Calculated properties

crystal & space group & case & functional & remark & result & experiment \\
\hline
Ni & Fm-3m & - & DFT (PBEsol) & - & elastic stiffness c44 152.0 GPa; highest spin moment of any atom 0.709 Bohr magnetons; speed of sound (shear waves, polycrystal) 3.441 km/s; θ$_D$ from the mean sound velocity 523.5 K & C44 118 GPa (fcc, single crystal, 298 K), ordered moment 0.6 μB (for Ni, reduced to saturation at 0 K), transverse speed of sound 3 km/s (isotropic), Debye temperature 375 K (coarse-grained) \\
1T-PtSe$_2$ & - & +1% biaxial strain in the (0001) plane & DFT (r2SCAN) & - & electronic DOS in a window of about ±0.2 eV centered on the Fermi energy 0.196 states/eV per atom; average Fermi velocity 4.775 10⁵ m/s & - \\
ZrWN$_2$ & P6$_3$/mmc, hexagonal & - & PET-OMat-S (machine-learned potential) & - & formation energy per atom -0.82 eV per atom & - \\
high quartz (SiO$_2$) & - & +1% uniaxial strain along [1-100] & AM05 & - & strain energy per atom 0.557 meV/atom; axial stress under uniaxial loading (tensile positive) 1.308 GPa & - \\
ZrSSe & P2/m, monoclinic & - & PBE+D3(BJ) & - & volumetric mass density 4.835 g/cm3; ⟨d$_{NN}$⟩ 2.600 angstrom; unit-cell parameter a 5.913 angstrom; lattice constant b 3.688 angstrom; lattice constant c 6.373 angstrom; conventional unit-cell parameter β 91.10 degrees & - \\
wurtzite GaN & P63mc & - & PET-MAD-S 1.6 (machine-learned potential) & - & elastic stiffness c44 93.67 GPa; Voigt-Reuss-Hill Poisson ratio ν$_{VRH}$ 0.257; H$_V$ (empirical estimate) 16.53 GPa; longitudinal wave velocity of the polycrystalline aggregate 7.398 km/s; speed of sound (shear waves, polycrystal) 4.231 km/s; θ$_D$ from the mean sound velocity 622.4 K & C44 105 GPa (single crystal, 300 K), Poisson's ratio 0.23 (wurtzite), Knoop hardness 10.8 GPa (wurtzite, 300 K), longitudinal speed of sound 7.799 km/s (single crystal, average of measured single-crystal elastic constants), transverse speed of sound 4.444 km/s (single crystal, average of measured single-crystal elastic constants), Debye temperature 592 K (calorimetric, T→0 limit from published cryogenic heat capacities) \\
WGeSi & I4mm & -3.6% uniaxial strain along [110] & DFT (PBE) & - & electronic DOS in a window of about ±0.2 eV centered on the Fermi energy 0.205 states/eV per atom; average Fermi velocity 4.752 10⁵ m/s; strain energy per atom 25.91 meV/atom; axial stress under uniaxial loading (tensile positive) -16.11 GPa & - \\
ZnHgCdS$_3$ & P3m1, trigonal & - & DFT (PBE) & without LO-TO splitting & highest optical phonon frequency at Γ 306 1/cm & - \\
HgSnS3 & R-3 & - & PET-OMat-S+D3(BJ) (machine-learned potential) & without LO-TO splitting & highest optical phonon frequency at Γ 322 1/cm & - \\
TaBiO$_4$ & Cmc2$_1$, orthorhombic & +1.5% uniaxial strain along [100] & DFT (PBE) & - & unit-cell parameter a 4.003 angstrom; lattice constant b 15.43 angstrom; lattice constant c 5.664 angstrom; volumetric mass density 8.620 g/cm3; ⟨d$_{NN}$⟩ 2.041 angstrom; shortest O–X distance (X in the first shell) 1.895 angstrom & unstrained TaBiO4 (phase not stated): density 9.149 g/cm³ (from XRD lattice parameters) \\
Al$_3$Ga$_3$AsP$_5$ & P1, triclinic & at 0.5 GPa & DFT (LDA) & doubtful & electron band mass 0.42 m_e & - \\
TiScH$_4$ & R$\bar{3}$m, rhombohedral & - & PET-MAD-S 1.6 (machine-learned potential) & - & elastic stiffness c44 57.97 GPa & - \\